DFT results

1. rock-salt NaBr: PBEsol average volume per atom 25.9 Å3/atom [experimental value: volume 26.65 Å³/atom (305 K, diffraction)]
2. monoclinic InGaAl2P4 in Cm, monoclinic, biaxially strained by -4.5% in the (001) plane: PET-OMat-S (machine-learned potential) average volume per atom 20.9 Å3/atom
3. RuSe2 in Pnnm: PET-OMat-S (machine-learned potential) average volume per atom 18.7 Å3/atom [experimental value: RuSe2 (Pa-3): volume 17.42 Å³/atom (diffraction)]
4. AlGa3P4 in R3m: SevenNet-0 (machine-learned potential) average volume per atom 20.9 Å3/atom
5. In<sub>5</sub>AlN<sub>6</sub> in No. 157: GFN1-xTB (tight binding) average volume per atom 16.5 Å3/atom
6. BaPb<sub>2</sub>Sn<sub>3</sub>O<sub>9</sub> in No. 123: PBEsol average volume per atom 13.7 Å3/atom
7. cubic V<sub>3</sub>Si, at p = 12 GPa: LAK average volume per atom 12.6 Å3/atom [experimental value: V3Si (Pm-3n) at ambient pressure: volume 13.24 Å³/atom (diffraction)]
8. ZrTe<sub>5</sub> in No. 63: PET-OMat-S+D3(BJ) (machine-learned potential) average volume per atom 32.0 Å3/atom
9. Fe2Co4GePb in P4/mmm: PET-OMat-S (machine-learned potential) average volume per atom 12.9 Å3/atom
10. NiAg<sub>2</sub>Cu<sub>4</sub> in No. 107, (001) biaxial strain, ε = -1.5%: PBEsol average volume per atom 12.7 Å3/atom
11. Co<sub>2</sub>GeSi in No. 4, uniaxial [100] strain of +4.5%: CHGNet 0.3.0 (machine-learned potential) average volume per atom 11.7 Å3/atom
12. CuSbF<sub>4</sub> in No. 65, at p = 4 GPa: PW91 average volume per atom 14.4 Å3/atom